Task: estimate the GGA-PBEsol result for kyawthuite (bismuth antimonate).
Answer: volume 13.1 Å³/atom
As measured, it has a volume of 12.86 Å³/atom (293 K, diffraction).

Q: What does r²SCAN with independent particles and HSE06's gap, where absorption reaches 1 per μm give for defect chalcopyrite ZnGa2S4 (I-4) (on the r2SCAN structure)?
A: The calculated optical gap is 3.57 eV.